Calculated properties

crystal & symmetry & system & lab value & theory & remark & result \\
\hline
sodium actinium yttrium sulfide (Na$_2$AcYS$_4$) & P2/m & at 3 GPa & - & HSE06 & - & a 6.864 Å; lattice parameter b 4.099 Å; lattice constant c 7.132 Å; D$_{calc}$ 4.323 g/cm^3; nearest-neighbor distance averaged over all atoms 2.806 Å; d$_{min}$(Y–first shell) 2.735 Å \\
indium aluminum oxide (InAlO$_3$) & P6$_3$/mmc & - & - & LDA & - & bulk modulus K 213 GPa \\
CaFeBiHfO$_6$ & R3 & - & - & MACE-MPA-0 (machine-learned potential) & not the ground state & volume per atom 13.8 Å³/atom \\
NaCl-type SnSe & - & +2.4% uniaxial strain along [110] & unstrained SnSe (orthorhombic distorted rock salt, Pnma): density = 6.18 g/cm³ (300 K) & PBEsol & - & D$_{calc}$ 6.196 g/cm^3; nearest-neighbor distance averaged over all atoms 2.970 Å; d$_{min}$(Se–first shell) 2.970 Å; longest Se–neighbour distance in the first coordination sphere 2.987 Å; avg. transverse strain ε$_T$ -0.766 % \\
Cr-Tl compound Cr$_2$Tl & I4/mmm & - & - & PET-OMat-S (machine-learned potential) & without LO-TO splitting & ω$_{max}$(Γ) 234 1/cm \\
Hg$_6$S$_5$Se & P31m & - & - & PBEsol+D3 & - & theoretical E$_{gap}$ 0.00 eV \\
platinum sulfide (PtS) & P4$_2$/m & -1.5% biaxial strain in the (001) plane & unstrained PtS (P42/mmc): volume = 18.36 Å³/atom (diffraction) & PBEsol & - & volume per atom 16.5 Å³/atom \\
GaAl$_2$P$_2$Sb & I$\bar{4}$m2 & - & - & HSE06 & - & theoretical E$_{gap}$ 1.63 eV \\
Sc-Pd-Cu compound ScPdCu$_4$ & F$\bar{4}$3m & - & - & PBEsol & - & highest zone-center phonon frequency of the computed cell 350.5 1/cm; Poisson's ratio ν$_H$ in the Hill approximation 0.322; isotropic aggregate V$_P$ 5.259 km/s; polycrystalline shear wave velocity 2.696 km/s; elastic-constant Debye temperature T$_D$ 380.5 K \\
cesium copper carbide (CsCuC$_2$) & P4/mmm & - & - & PBEsol & - & volume per atom 27.5 Å³/atom \\
HfPb2GeO8 & Immm & on the lattice of HfSn2GeO8 & - & DSH & - & theoretical min. direct gap 3.468 eV \\
Au-Ag compound Au$_2$Ag$_3$ & Immm & - & - & PBEsol & - & formation enthalpy -0.05 eV per atom \\
SrCoO$_6$Br & P312 & - & - & MS2 & - & volume per atom 12.5 Å³/atom \\
Sr$_2$BN$_2$Cl & R$\bar{3}$m & - & - & PBEsol & - & CBM effective mass 0.41 m_0 \\
Zn-Y-Pd compound ZnYPd$_2$ & P4/mmm & - & - & PBEsol & - & volume per atom 17.2 Å³/atom \\
ZrGe & Cmcm & - & - & r2SCAN & - & minimum optical phonon frequency ω$_{min}$ at the Γ point (imaginary modes negative) 103.3 1/cm \\
In$_2$GaAs$_2$Sb & P$\bar{3}$m1 & - & - & PET-MAD-S 1.6 (machine-learned potential) & - & minimum optical phonon frequency ω$_{min}$ at the Γ point (imaginary modes negative) 45.44 1/cm \\
GaAlBAs$_3$ & P3m1 & at 10 GPa & - & WC & - & theoretical E$_{gap}$ 0.35 eV \\
dehydroxylated pyrophyllite (Al$_2$Si$_4$O$_{11}$) & - & +2.25% biaxial strain in the (001) plane & - & GW (G₀W₀@PBEsol) & - & theoretical min. direct gap 7.073 eV \\
Cd$_2$BeZnS$_3$Se & Pm & - & - & r2SCAN & - & static ε$_r$ 9.3 \\
Ir-Pt compound IrPt & R$\bar{3}$m & - & - & PBEsol & - & minimum optical phonon frequency ω$_{min}$ at the Γ point (imaginary modes negative) 63.23 1/cm \\
silver calcium tin sulfide (Ag$_2$CaSnS$_4$) & I$\bar{4}$2m & - & - & r2SCAN & doubtful & m$_h$* (harmonic average over directions) 0.785 m_0 \\
La-Ga compound LaGa$_3$ & Pmmn & - & - & r²SCAN+SOC & - & formation enthalpy -0.59 eV per atom \\
ordered ZnS$_{0.5}$Te$_{0.5}$ & P3m1 & +3% uniaxial strain along [11-20], other dimensions held & - & r2SCAN & - & E(ε) − E(0) 6.282 meV atom⁻¹; uniaxial tensile stress (negative in compression) 2.712 GPa \\